{"compound": "h-boron nitride", "space_group": "P6₃/mmc", "method": "GW (G₀W₀@PBE)", "theoretical minimum vertical band gap [eV]": 5.127, "measured": "BN (hexagonal (h-BN), P63/mmc): smallest direct gap 6.4 eV (film, 300 K, photocurrent spectroscopy)"}
{"compound": "Sn₃SiO₈", "space_group": "R3̄", "method": "MACE-MPA-0 (machine-learned potential)", "Hill shear modulus [GPa]": 113.6, "E_VRH [GPa]": 293.1, "C11 [GPa]": 418.0, "C12 [GPa]": 174.2, "C13 [GPa]": 119.1, "C33 [GPa]": 440.4}
{"compound": "HfTaSi2", "space_group": "P4/mmm", "method": "LDA", "bulk elastic modulus [GPa]": 156}
{"compound": "GeSSe", "system": "sheet", "method": "PBE", "remark": "doubtful", "IP [eV]": 6.07}
{"compound": "B₂NP", "space_group": "P3m1", "method": "PBE", "theoretical minimum vertical band gap [eV]": 0.920}
{"compound": "Ru3HgC", "space_group": "Pm-3m", "system": "-3% uniaxial strain along [110]", "method": "PBEsol", "D(E) averaged from about 0.2 eV below to about 0.2 eV above EF [states/eV per atom]": 1.319, "strain energy Es [meV atom⁻¹]": 12.01, "σ_uniaxial (tensile > 0) [GPa]": -9.861}
{"compound": "TiSi₂O₆", "space_group": "C222", "system": "+1% biaxial strain in the (001) plane", "method": "PBEsol", "theoretical minimum vertical band gap [eV]": 4.182}
{"compound": "brookite TiO2", "space_group": "Pbca", "method": "PBEsol", "Hill shear modulus [GPa]": 85.37, "E_VRH [GPa]": 225.8, "Hill-averaged Poisson ratio": 0.323, "polycrystalline longitudinal elastic wave velocity vl [km/s]": 8.855, "S-wave velocity of the polycrystalline material [km/s]": 4.532, "measured": "TiO2 (phase not stated): shear modulus 111.5 GPa (ceramic, pore-free), Young's modulus 283 GPa (298 K, isotropic average from single-crystal elastic constants), Poisson's ratio 0.27; TiO2 (rutile, P42/mnm): longitudinal speed of sound 9.2 km/s (single crystal, 298 K, Hill average from single-crystal constants, Brillouin scattering), transverse speed of sound 5400 m/s, or 5.4 km/s (average value)"}
{"compound": "LiAu2SbI6", "space_group": "P4/m", "method": "PBE", "ρ_calc [g/cm^3]": 5.543, "mean distance to the closest neighbouring atom [angstrom]": 2.971, "lattice constant a [angstrom]": 8.413, "lattice constant c [angstrom]": 5.436, "average Au-site bond length (4 nearest neighbors) [angstrom]": 3.278}
{"compound": "Ta₅P₆", "space_group": "P6₃/mcm", "system": "+2.25% biaxial strain in the (10-10) plane, other dimensions held", "method": "PBEsol", "mean distance to the closest neighbouring atom [angstrom]": 2.509, "shortest Ta–neighbor distance in the first coordination shell [angstrom]": 2.508, "longest Ta–X distance (X = first-shell neighbor) [angstrom]": 2.593}
{"compound": "hexagonal yttrium oxysulfide", "method": "MACE-MPA-0 (machine-learned potential)", "V/N [Å³ per atom]": 16.7}
{"compound": "Zr2TiNiSi4", "space_group": "Pm", "system": "-2% uniaxial strain along [010]", "method": "PW91", "D(E) averaged from about 0.2 eV below to about 0.2 eV above EF [states/eV per atom]": 0.524}
{"compound": "MnHg", "space_group": "P4/mmm", "system": "on the lattice of PdHg", "method": "PBEsol", "magnetic moment [μ_B/atom]": 1.84}
{"compound": "Li₂TiMoO₆", "space_group": "Pmm2", "method": "PBE", "lattice constant a [angstrom]": 3.742, "lattice constant b [angstrom]": 7.519, "lattice constant c [angstrom]": 4.487, "ρ_calc [g/cm^3]": 3.336, "mean distance to the closest neighbouring atom [angstrom]": 1.821}
{"compound": "zinc telluride (ZnTe)", "system": "+1.6% biaxial strain in the (001) plane, other dimensions held", "method": "PBEsol", "strain energy Es [meV atom⁻¹]": 4.417, "mean biaxial stress (tension positive) [GPa]": 1.653}
{"compound": "4H-silicon carbide", "system": "started as P63mc", "method": "PBE", "ΔEf [eV/atom]": -0.24, "measured": "formation enthalpy -66.6 kJ/mol (4H)"}
{"compound": "alpha-titanium nitride bromide", "space_group": "Pmmn", "system": "-0.75% biaxial strain in the (001) plane", "method": "PET-OMAD-S+D3(BJ) (machine-learned potential)", "strain energy Es [meV atom⁻¹]": 1.379, "mean biaxial stress (tension positive) [GPa]": -1.748}
{"compound": "PdNi₃", "space_group": "R3̄m", "method": "WC", "remark": "doubtful: it includes the strain energy of another functional's geometry", "ΔEf [eV/atom]": 0.09}
{"compound": "Cr3Si", "space_group": "Pm-3n", "system": "-1.2% biaxial strain in the (111) plane", "method": "PET-OMAD-S (machine-learned potential)", "strain energy Es [meV atom⁻¹]": 4.905, "mean biaxial stress (tension positive) [GPa]": -6.008}
{"compound": "BaSrZr₂O₆", "space_group": "Pmm2", "method": "PBEsol", "bulk elastic modulus [GPa]": 155}
{"compound": "CrSi₄NbN₆", "space_group": "P3̄m1", "method": "PET-OMat-S (machine-learned potential)", "ΔEf [eV/atom]": -0.32}
{"compound": "WGeSi", "space_group": "Cm", "system": "-3% uniaxial strain along [010]", "method": "SevenNet-l3i5 (machine-learned potential)", "strain energy Es [meV atom⁻¹]": 5.457, "σ_uniaxial (tensile > 0) [GPa]": -3.876}
{"compound": "GeSnS₂Se₂", "space_group": "P3m1", "method": "PBE", "remark": "doubtful: it includes the strain energy of another functional's geometry", "ΔEf [eV/atom]": -0.21}
{"compound": "chromium sulfide bromide (CrSBr)", "space_group": "Pmmn", "method": "LDA", "magnetic moment [μ_B/atom]": 1.00, "measured": "saturation moment per atom 0.9167 μB (orthorhombic layered van der Waals, single crystal, in a saturating field, magnetization)"}